Simulation summary

ZrGeO4 [Pmn21], +1.5% biaxial strain in the (100) plane
functional: rigid-ion Morse (force field)
volume: 11.3 Å³/atom
experimental value: unstrained ZrGeO4 (I41/a): volume = 10.41 Å³/atom (diffraction)

ordered Si0.5Ge0.375Sn0.125 [Pmm2, orthorhombic]
functional: DFT (LDA)
volume: 22.2 Å³/atom

YAP (yttrium orthoaluminate)
functional: DFT-PBEsol
volume: 10.1 Å³/atom
experimental value: YAlO3 (P63/mmc): volume = 12.34 Å³/atom (diffraction)

Pb3SnSe4 [P4/mmm, tetragonal], [110] axis strained uniaxially by +2.4%
functional: PET-OMat-S (machine-learned potential)
volume: 30.1 Å³/atom

BaSnPCl [R3m, rhombohedral]
functional: DFT-PBEsol
volume: 30.8 Å³/atom

GeSiO4 [C2], -2.4% biaxial strain in the (001) plane
functional: rigid-ion Morse (force field)
volume: 16.6 Å³/atom

ZrHfCN [R3m, rhombohedral]
functional: DFT-PBE
volume: 12.4 Å³/atom

Ta2Mo3Co3 [Amm2, orthorhombic]
functional: DFT-PBE
volume: 14.5 Å³/atom